Computed values

Within DFT-r2SCAN, Fe₅Mn₃As₄ (space group P4mm) is found to have an average volume per atom of 14.5 A^3/atom.
KCuTe2 (space group Cccm) was studied in DFT-r2SCAN, where its computed E_g equals 0.00 eV.
LaK₂ClF₄ (space group P4/mmm) was studied in DFT-r2SCAN, where its magnetization M equals 0.00 Bohr magnetons per atom.
MnBiF₆ (space group P4₂/m) was studied in r2SCAN+U+rVV10, where its average volume per atom equals 12.3 A^3/atom.
4H-MnBaO₃ (space group P6₃/mmc) (ion: H, by: interstitial, directions: 3) was studied in r2SCAN (on a learned potential's structures, which DFT didn't relax again where its forces were small, with any size correction from that potential's own relaxations), where its 3D migration barrier of interstitial H equals 0.67 eV.
RhTeI (space group P3m1) was studied in DFT-HSE06, where its computed E_g equals 0.89 eV.
Within DFT-r2SCAN, FeCe₂Sb₄ (space group P4̄m2) is found to have an average volume per atom of 27.5 A^3/atom.
perovskite FeSrO₃ was studied in PBE+U, where its largest site-resolved magnetic moment equals 3.40 Bohr magnetons, its μ_0M_s equals 0.79 T, its Fermi-level spin polarization magnitude equals 63 % and its energy advantage of parallel spin alignment over the best alternative arrangement equals 70 meV per magnetic atom. As measured, FeSrO3 (Pm-3m) has an ordered moment of 2.7 μB (cubic perovskite, for Fe, 77 K, stoichiometric, helical order) and a saturation moment per atom of 0.7 μB (in a saturating field, 4 K, pulsed-field magnetization along [111]).
cubic MoLiCsO₄ was studied in DFT-HSE06, where its magnetization M equals 0.00 Bohr magnetons per atom.
Within DFT-PBE, PtCs₂F₆ (space group P3̄m1) is found to have an average volume per atom of 20.4 A^3/atom.
Within DFT-r2SCAN, CrMnCsSe₂ (space group I4̄m2) is found to have a formation energy from the elements of -1.02 eV atom⁻¹.
Within DFT-r2SCAN, In₂BaP₂ (space group P6₃/mmc) is found to have a theoretical density of 5.06 g cm⁻³, a ΔE vs. competing phases of -14 meV/atom and an atomization energy per atom of 3.49 eV atom⁻¹.